First-principles data

- TiCo₂Si₆ (P3̄m1, No. 164): r²SCAN cell volume per atom 14 A^3/atom
- Tl₂CaMn₂Te₄ (C2/m, No. 12): PET-OMat-S (machine-learned potential) GH 9.35 GPa, VRH Young's modulus 24.03 GPa, Poisson's ratio (Hill) 0.285, polycrystalline longitudinal sound velocity 2.299 km s⁻¹, polycrystalline transverse sound velocity 1.261 km s⁻¹, Debye temperature from elastic constants 129.8 K
- In3Al3P2As4 (P3m1): optB88-vdW E_form -0.4 eV atom⁻¹
- AgMnSe₂ (R3m, No. 160): BLYP net magnetization 1.0 μB/atom
- CrRhNi₂ (F222, No. 22), ε_biax = +2.4% in the (001) plane: PBEsol (remark: doubtful: it relaxed to a cell whose proportions differ from the given one's by over 8%) cell volume per atom 12 A^3/atom
- CsMnNiCl₆ (P312, No. 149): LDA net magnetization 0.7 μB/atom
- LiAl2 (Fm-3m): PBEsol bulk elastic modulus 47 GPa
- TaCo4 (I4/m): MACE-MPA-0 (machine-learned potential) (remark: doubtful: it relaxed to a cell whose proportions differ from the given one's by over 8%) E_form -0.1 eV atom⁻¹
- Re₃Ru (Imm2, No. 44), -2.4% [001] uniaxial strain: r²SCAN maximum first-shell bond length around rhenium 2.764 Å, strain averaged over the two transverse directions 0.680 %
- Cr₂FeGa (F4̄3m, No. 216): PBEsol+DMFT largest screened d-shell local moment in the paramagnetic phase 0.683 Bohr magnetons, largest equal-time local magnetic moment of any d shell 2.117 Bohr magnetons, effective mass enhancement 1.619
- Lu₂C₂N₄O (C2/c, No. 15), ε_biax = -1.5% in the (001) plane, all other strains zero: PET-OMAD-S (machine-learned potential) strain energy 3.762 meV/atom, mean in-plane stress σ∥ (positive = tensile) -3.740 GPa
- RaSrSTe (R3m): PBEsol c13 28.66 GPa, c33 61.60 GPa, c44 30.90 GPa, Poisson's ratio (Hill) 0.263, polycrystalline longitudinal sound velocity 3.479 km s⁻¹, polycrystalline transverse sound velocity 1.972 km s⁻¹
- Ba2HfGeO6 (P4/mmm): r²SCAN E_form -3.1 eV atom⁻¹
- SnGe₂ (C222₁, No. 20): r²SCAN cell volume per atom 24 A^3/atom
- Pd₃Mn₇ (C2/m, No. 12): r²SCAN (remark: doubtful: it relaxed to a cell whose proportions differ from the given one's by over 8%) calculated band gap 0.0 eV
- Cd₂Pb₄I₁₁Br (Pm, No. 6): r²SCAN+rVV10 electron effective mass m* 0.68 m_0
- CoPt2Pd5 (I4/mmm): r²SCAN cell volume per atom 15 A^3/atom
- B-Ta₂O₅ (C2/c, No. 15), +2.25% [100] uniaxial strain: HSE06 calculated band gap 4.5 eV [observed: unstrained Ta2O5 (phase not stated): band gap = 3.9 eV]
- Y₂OS₂ (P4/nmm, No. 129): HSE06+D3(BJ) electron effective mass m* 0.36 m_0
- hcp Ru (P63/mmc): MACE-MPA-0 (machine-learned potential) cell volume per atom 14 A^3/atom [observed: volume = 13.57 Å³/atom (diffraction)]
- CsScCdCl₆ (P312, No. 149): MACE-MPA-0 (machine-learned potential) c44 4.50 GPa, Poisson's ratio (Hill) 0.313, polycrystalline longitudinal sound velocity 2.671 km s⁻¹, polycrystalline transverse sound velocity 1.394 km s⁻¹, Debye temperature from elastic constants 141.8 K
- RbPbBi (P6₃mc, No. 186), ε_biax = +2% in the (112̄0) plane: PBE0 calculated band gap 0.9 eV
- LaYO₃ (R3̄, No. 148), at 3 GPa: PBEsol cell volume per atom 15 A^3/atom
- Hf2WPt (P4/mmm): PBEsol lowest zone-center optical phonon frequency (negative if imaginary) 96.02 cm-1
- SeO₂ (P2₁2₁2₁, No. 19), at 1 GPa: LDA calculated band gap 3.3 eV
- ZnAsP (I2₁2₁2₁, No. 24): HSE06 calculated direct band gap 2.262 eV
- PtS (P6₃mc, No. 186): r²SCAN E_form 0.0 eV atom⁻¹ [observed: PtS (cooperite, P42/mmc): formation enthalpy = -81.6 kJ/mol]
- GdAu₆Si₂ (P4/mmm, No. 123): r²SCAN cell volume per atom 18 A^3/atom
- Mg2AgAlTe4 (I-42m), -1.5% biaxial strain in the (100) plane: PET-OMAD-S (machine-learned potential) strain energy 1.849 meV/atom, mean in-plane stress σ∥ (positive = tensile) -0.637 GPa
- La₃Pd₂Ge₄ (C2/m, No. 12): PBEsol cell volume per atom 22 A^3/atom
- MgSc₃C (Cmmm, No. 65), same cell size and shape as MgSc₃O: PBEsol (remark: doubtful: the average over energy may be far from the value at the Fermi level itself, and can even change the other way) density of states N(E) averaged over approximately EF ± 0.2 eV 1.200 states/eV per atom
- RhNi₃Al₄ (P4/mmm, No. 123): PBEsol bulk elastic modulus 182 GPa